Calculated properties

DFT (r2SCAN) gives the lanthanum gadolinium oxide La₃GdO₆ (space group Pm) a density of 7.00 g cm⁻³, an energy relative to competing phases of 17 meV/atom and a cohesive energy (E_coh) of 6.96 eV/atom.
r2SCAN+rVV10 gives Cs2Ag3TeBr3 (space group Pmm2) an enthalpy of formation of -1.0 eV/atom.
DFT (PBE) predicts that the cesium barium silicide CsBa₃Si₄ (space group P2₁/m) has a mean atomic volume of 34 Å³ per atom.
DFT (r2SCAN) predicts that H1 La8 Ni4 Sn2 Zn2 (space group I4̄2m) (without spin polarization) has a calculated E_g of 0.0 eV.
DFT (r2SCAN) predicts that the lithium bismuth iodide Li₃Bi₅I₁₂ (space group R3) has a calculated E_g of 2.2 eV.
DFT (PBE) predicts that the (010) surface of TaB (space group Cmcm) has a surface energy γ of 3.8 J/m².
Our DFT code (PBEsol) predicts that Si: the Si(001) surface with 1 Br, 1 Cl and 2 H added, structure b53600 has an E − E_initial of -2.09 eV.
Our DFT code (PBEsol) gives GaN: GaN with 1 F, 1 N and 1 Si added, and 1 Ga removed, structure b3f12e an E − E_initial of -0.35 eV.
hybrid DFT (HSE06) predicts that the barium calcium selenide BaCaSe₂ (space group R3̄m) has a calculated E_g of 2.7 eV.
DFT (PBE) gives Ca2Ir (space group I4/mcm) a net magnetization of 0.0 μB per atom.
optB86b-vdW predicts that Ac2BiI2 (space group R3m) has a net magnetization of 0.0 μB per atom.
When AgAlSe2 (I-42d) is measured, the band gap is 2.55 eV. r2SCAN+rVV10 gives the silver aluminum selenide AgAlSe₂ (space group P3m1) a calculated minimum direct band gap of 1.60 eV.
DFT (PBE) gives the (001) surface of Cs2Ni3RhAs4 (space group P-4m2) (no spin) a surface energy γ of 0.2 J/m².
r2SCAN+rVV10 gives the beryllium zirconium iodide BeZr₆I₁₂ (space group R3̄) a mean atomic volume of 33 Å³ per atom.
hybrid DFT (HSE06) gives the zinc gallium aluminum selenide ZnGaAlSe₄ (space group I4̄) a calculated minimum direct band gap of 2.80 eV.
HSE06, with the vacuum from r2SCAN+rVV10 predicts that I2 Se2 Ta1 (001) (space group P1̄) has a HSE06 ionization potential of 5.19 eV and an electron affinity χ of the lowest-energy surface calculated with HSE06 of 3.63 eV.
In the lab, CaSnO3 (Pnma) shows a density of 5.572 g/cm³ (perovskite type, X-ray cell volume). r2SCAN+rVV10 gives perovskite CaSnO₃ a density of 5.60 g cm⁻³, an energy relative to competing phases of -31 meV/atom and a cohesive energy (E_coh) of 5.42 eV/atom.
DFT (r2SCAN) predicts that the Fe-Al compound Fe₂Al (space group P3̄m1) has a maximum magnetic moment on an individual atom of 2.71 μB, a saturation magnetization of 1.51 T, an absolute DOS spin polarization at E_F of 61 % and a magnetic energy difference ΔE = E_other − E_FM (lowest-energy other order) of 39 meV per magnetic atom.
DFT (r2SCAN) predicts that the barium strontium titanium oxide BaSrTi₂O₆ (space group R3m) has a mean atomic volume of 12 Å³ per atom.
DFT (PBEsol) predicts that the magnesium iridium germanide MgIrGe (space group Pnma) has an enthalpy of formation of -0.5 eV/atom.
HSE06+D3 gives MgIn2Se4 (space group R-3m) a calculated minimum direct band gap of 1.39 eV, a density of 5.19 g cm⁻³ and an energy relative to competing phases of -7 meV/atom.
DFT (r2SCAN) gives the (111) surface of B2 RuGa (space group Pm-3m) a surface energy γ of 2.2 J/m².
DFT (r2SCAN) gives the lutetium copper indium oxide LuCu₂InO₄ (space group P3̄m1) a density of 7.09 g cm⁻³, an energy relative to competing phases of 31 meV/atom and a cohesive energy (E_coh) of 5.18 eV/atom.
RPBE gives Pt/Ru(0001), 250 °C, 100 Pa a lowest exchange energy E_ex with the second layer of 0.93 eV, a forward barrier of the O + H step of 0.73 eV and an E_a(OH + H) of 0.31 eV.
Our DFT code (r2SCAN, Freysoldt) gives O_3c vacancy with one La neighbor in HfO₂ under Δμ(O) = −2 eV a first-electron relaxation energy of 0.901 eV, an E_opt of the first trapped electron of 2.58 eV and an E_B of 1.16 eV.
DFT (PBE) predicts that the yttrium zirconium telluride YZrTe (space group P4/nmm) has a mean atomic volume of 25 Å³ per atom.
Our DFT code (PBE, 216 sites) predicts that ClV⁺ in 3C-SiC with side Sn and back Ge at (+2, +2, −2)% strain has an axial ZFS parameter of 786.6 MHz, a C-13 Fermi contact constant A_FC at C1 of 72.0 MHz and a ¹³C dipolar hyperfine coupling b at C1 of 20.4 MHz.
r2SCAN+rVV10 gives Cs2ZnCl4 (space group P21/m) a mean atomic volume of 32 Å³ per atom.
VASP (PBE) gives Rh-on-Rh(100) growth (substrate temperature 630 K, deposition rate 0.5 ML/s) a terrace migration barrier of 0.800 eV, an energy barrier for descending a step of 1.03 eV, a log10 of the island density in cm⁻² of 12.24, a bare area fraction of the seed at θ = 1 ML of 28.0 % and a fraction of atoms incorporated into the seed layer by exchange of 0.0 %.
In experiments on ZrTiO4 (Pbcn), the formation enthalpy is -2024.1 kJ/mol (298 K). DFT (r2SCAN) gives the zirconium titanium oxide ZrTiO₄ (space group I4̄m2) an enthalpy of formation of -3.5 eV/atom.
DFT (r2SCAN) gives the actinium osmium silicide AcOsSi (space group P4/nmm) a mean atomic volume of 24 Å³ per atom.
DFT (r2SCAN) gives the (10-12) surface of PrNiHgH2 (space group P63/mmc) (another cut, no spin) a surface energy γ of 0.9 J/m².